crystal & space group & system & method & remark & result & measured \\
\hline
monoclinic ordered In$_{0.5}$Ga$_{1.5}$NAs & Cm & under 3 GPa pressure & DFT-HSE06 & - & electronic density of states near the Fermi level (within about 0.2 eV) 0.044 states/eV per atom & - \\
tetragonal AgFeS$_{2}$ (silver iron disulfide) & I-4 & - & AK13 & - & magnetic moment per atom 0.0 μ_B/atom & - \\
monoclinic C$_{14}$H$_{8}$S$_{6}$ & P2$_{1}$/c & under 4 GPa pressure & rVV10 & - & mean atomic volume 11 A^3/atom & C14H8S6 (P21/c) at ambient pressure: volume = 13.42 Å³/atom (298 K, diffraction) \\
CrB-type VB & Cmcm & -4.5% uniaxial strain along [010] & DFT (LDA) & - & calculated band gap E$_{g}$ 0.0 eV & unstrained VB (Cmcm): band gap = 0 eV (metallic, no gap) \\
cubic CsAu (caesium auride) & Pm-3m & under 2 GPa pressure & DFT-PBEsol & - & refractive index difference n$_{e}$ − n$_{o}$ 0.000 & - \\
orthorhombic MnRuBi$_{3}$ & Cmmm & - & DFT-PBEsol & - & mean atomic volume 24 A^3/atom & - \\
NbCo2NiSi5 & P3m1 & +1.5% uniaxial strain along [1-100] & DFT (LDA) & - & electronic density of states near the Fermi level (within about 0.2 eV) 0.239 states/eV per atom & - \\
cubic Nb$_{6}$MnMg & Pm-3 & - & DFT-HSE06 & doubtful & electronic density of states near the Fermi level (within about 0.2 eV) 0.406 states/eV per atom & - \\
orthorhombic RuW$_{3}$Ni$_{2}$Ag$_{2}$Al$_{8}$ & Fmmm & lattice parameters set to RuW$_{3}$Ni$_{2}$Cu$_{2}$Al$_{8}$ values & DFT (LDA) & - & electronic density of states near the Fermi level (within about 0.4 eV) 0.433 states/eV per atom & - \\
PdAu3Sn6 & P3m1 & - & DFT-PBEsol & - & enthalpy of formation -0.3 eV atom⁻¹ & - \\
V4O9 & Pnma & +0.5% uniaxial strain along [010] & HISS & - & largest atomic spin magnetic moment 0.828 Bohr magnetons; strain energy 0.254 meV atom⁻¹; uniaxial stress (+ tensile, − compressive) 1.472 GPa & - \\
rhombohedral ordered Mg$_{0.2}$Cd$_{0.8}$S$_{0.2}$Se$_{0.8}$ & R3m & - & DFT-PBEsol & - & effective mass of electrons 0.09 mₑ & - \\
Ba2HgMoO6 & Fm-3m & - & DFT-PBEsol & - & effective mass of electrons 2.66 mₑ & - \\
orthorhombic ordered Sr$_{0.5}$Ca$_{1.5}$IrAgN & Fmmm & - & DFT-r2SCAN & - & electronic density of states near the Fermi level (within about 0.4 eV) 0.367 states/eV per atom & - \\
tetragonal Ca$_{3}$Ga$_{2}$O$_{6}$ & I4/mmm & - & DFT-HSE06 & - & enthalpy of formation -2.5 eV atom⁻¹ & - \\
orthorhombic Al$_{4}$NP$_{2}$Sb & Pmm2 & - & DFT-HSE06 & doubtful: it includes the strain energy of another functional's geometry & enthalpy of formation -0.5 eV atom⁻¹ & - \\